Computed values

GaAlS<sub>3</sub> [P-3m1, No. 164]
functional: r2SCAN+rVV10
atomic volume: 19.9 Å3/atom

V2O5 [Cc]
functional: r²SCAN
mass per unit volume: 3.21 g/cm^3
energy relative to competing phases: 15 meV/atom
cohesion energy: 5.83 eV atom⁻¹
lab value: V2O5 (Pmmn): cohesive energy 5.6292 eV per atom (0 K); V2O5 (shcherbinaite, Pmmn): density 3.36 g/cm³ (synthetic)

Ir8Ge7B [Pm]
functional: r²SCAN
atomic volume: 15.2 Å3/atom

Ba<sub>2</sub>O(11-20) surface [P-3m1, No. 164]
functional: r2SCAN+rVV10
workfunction: 2.51 eV

Tl<sub>2</sub>In<sub>2</sub>SeS<sub>3</sub> [C2/c, No. 15]
functional: HSE
calculated minimum direct energy gap: 2.06 eV
lab value: smallest direct gap 2.42 eV (layered, TlInS2 structural analog, 300 K, optical transmission and reflection)

K<sub>2</sub>BaIrO<sub>4</sub> [I-4m2, No. 119]
functional: r²SCAN
mass per unit volume: 5.53 g/cm^3
energy relative to competing phases: -34 meV/atom

Co<sub>2</sub>Pt<sub>9</sub> [C2/m, No. 12]
functional: r²SCAN
remark: 76% if the elements aren't told apart
area fraction of the dominant facet family in the Wulff shape: 39 %

BeSiP2 [I-42d]
functional: r²SCAN
E<sub>form</sub>: -0.45 eV atom⁻¹

Ca<sub>4</sub>IrSn<sub>12</sub> [Im-3m, No. 229]
functional: r²SCAN
mass per unit volume: 6.64 g/cm^3
energy relative to competing phases: 117 meV/atom
cohesion energy: 3.54 eV atom⁻¹
density of states at the Fermi level: 0.40 per eV per atom

IrPt<sub>3</sub>Si<sub>2</sub>(120) surface [Pmn2<sub>1</sub>, No. 31]
functional: r²SCAN
specific surface energy: 2.10 J m⁻²

TaW<sub>3</sub> [Fm-3m, No. 225]
functional: r2SCAN+rVV10
atomic volume: 16.2 Å3/atom

AgAlSi2As4 [I-4]
functional: r²SCAN
E<sub>form</sub>: -0.18 eV atom⁻¹

GeSi<sub>2</sub>O<sub>6</sub> [P3<sub>2</sub>, No. 145]
functional: HSE
calculated minimum direct energy gap: 6.57 eV

SrIr<sub>4</sub>Sn<sub>6</sub> [I-42m, No. 121], neutral vacancy on the Sr sublattice, under strontium-rich conditions
functional: r²SCAN
formation energy: 2.66 eV

BaSrZnTeO<sub>6</sub>(01-12) surface [R-3, No. 148]
functional: r2SCAN+rVV10
electron affinity (semilocal DFT): 1.78 eV
semilocal ionization energy: 4.94 eV

BaTe [P-3m1, No. 164]
functional: HSE
calculated E<sub>gap</sub>: 2.16 eV